Computed values

revPBE run on spinel MgTi₂O₄, external pressure of 5 GPa finished: N(E) within ~0.4 eV of EF = 0.565 states/eV per atom
DFT-PBE run on FeMnNi (Fmm2), +2% uniaxial strain along [100] finished: N(E) within ~0.4 eV of EF = 1.333 states/eV per atom, max. atomic spin moment ms = 2.055 Bohr magnetons, energy relative to the unstrained structure = 2.233 meV/atom, stress along the uniaxial loading direction (positive for tension) = 3.130 GPa
DFT (LDA) run on hP12-WB₂ finished: N(E) within ~0.4 eV of EF = 0.260 states/eV per atom
DFT-PBEsol run on ordered WTiSe₀.₅S₀.₅Te₃ (Pm, No. 6) finished: N(E) within ~0.4 eV of EF = 0.464 states/eV per atom
DFT (LDA) run on VMo₃Ge₄Si₄ (Imm2, No. 44) finished: N(E) within ~0.4 eV of EF = 0.305 states/eV per atom
DFT-PBE run on MnFe₂Pd₄Pt₅ (Pmm2, No. 25) finished: N(E) within ~0.4 eV of EF = 0.886 states/eV per atom, spin polarization around the Fermi energy = -20.34 %, max. atomic spin moment ms = 3.789 Bohr magnetons
GFN1-xTB (tight binding) run on NbW₃S₈ (Cm, No. 8), [010] axis strained uniaxially by -3% finished: N(E) within ~0.4 eV of EF = 0.530 states/eV per atom, energy relative to the unstrained structure = 8.378 meV/atom, stress along the uniaxial loading direction (positive for tension) = -5.636 GPa
RPBE run on L11 CoPt (R-3m), spins ferromagnetic finished: N(E) within ~0.4 eV of EF = 1.102 states/eV per atom, spin polarization around the Fermi energy = -64.63 %, max. atomic spin moment ms = 1.893 Bohr magnetons [observed: CoPt (P4/mmm): ordered moment 1.7 μB (powder, for Co, neutron diffraction)]
DFT-PBE run on ReSSe (P-6m2), on the lattice of WSSe finished: N(E) within ~0.4 eV of EF = 0.807 states/eV per atom, spin polarization around the Fermi energy = 2.99 %, max. atomic spin moment ms = 0.306 Bohr magnetons
LAK run on pentlandite Co₉S₈ finished: N(E) within ~0.4 eV of EF = 0.428 states/eV per atom
DFT-PBE run on MnFe6Co (I4/mmm) finished: N(E) within ~0.4 eV of EF = 0.982 states/eV per atom, spin polarization around the Fermi energy = 30.89 %, max. atomic spin moment ms = 2.291 Bohr magnetons, total energy with respect to the P4/mmm configuration with 0% unlike-atom pairs = 13.03 meV/atom
DFT-PBEsol run on TaHf₅CN₅ (P3m1, No. 156) finished: N(E) within ~0.4 eV of EF = 0.268 states/eV per atom
DFT-PBEsol run on MnS₂ (Fd3̄m, No. 227), uniaxial [111] strain of +1.5%, laterally clamped finished: N(E) within ~0.4 eV of EF = 0.379 states/eV per atom, spin polarization around the Fermi energy = -10.66 %, max. atomic spin moment ms = 2.676 Bohr magnetons, energy relative to the unstrained structure = 0.698 meV/atom, stress along the uniaxial loading direction (positive for tension) = 1.040 GPa [observed: unstrained MnS2 (pyrite, Pa-3): ordered moment 5 μB (for Mn)]
vdW-DF-C09 run on W2MoVS8 (Pmm2) finished: N(E) within ~0.4 eV of EF = 0.239 states/eV per atom
DFT-PBEsol run on VWO₅ (Pmn2₁, No. 31), external pressure of 6 GPa finished: N(E) within ~0.4 eV of EF = 0.273 states/eV per atom, spin polarization around the Fermi energy = 52.37 %
DFT (LDA) run on MoNb₅N₆ (P6̄m2, No. 187) finished: N(E) within ~0.4 eV of EF = 0.302 states/eV per atom
LAK run on HfZrSi4 (Pmma) finished: N(E) within ~0.4 eV of EF = 0.221 states/eV per atom
DFT-PBEsol run on ordered Sn₀.₇₅Si₀.₇₅Ge₀.₅C (P3m1, No. 156) finished: N(E) within ~0.4 eV of EF = 0.156 states/eV per atom
DFT-PBE run on Al₆C₃O₂ (R3̄m, No. 166), keeping the Al₆C₃N₂ lattice finished: N(E) within ~0.4 eV of EF = 0.217 states/eV per atom
PBE+D3(BJ) run on W₃TaSe₆Te₂ (Pmm2, No. 25) (remark: doubtful) finished: N(E) within ~0.4 eV of EF = 0.274 states/eV per atom
DFT-PBE run on TaTiCo₆Al₄ (Pmm2, No. 25) finished: N(E) within ~0.4 eV of EF = 0.522 states/eV per atom, spin polarization around the Fermi energy = 30.63 %, max. atomic spin moment ms = 0.611 Bohr magnetons
DFT-PBE run on Al₄Hf₃C₆ (R3̄m, No. 166) finished: N(E) within ~0.4 eV of EF = 0.141 states/eV per atom
WC run on VTaNbC3 (P-3m1), P-3m1 order with 33% unlike pairs finished: N(E) within ~0.4 eV of EF = 0.418 states/eV per atom
DFT-PBE run on TaNb₂V₃N₆ (Pm, No. 6), [010] axis strained uniaxially by -3% finished: N(E) within ~0.4 eV of EF = 0.160 states/eV per atom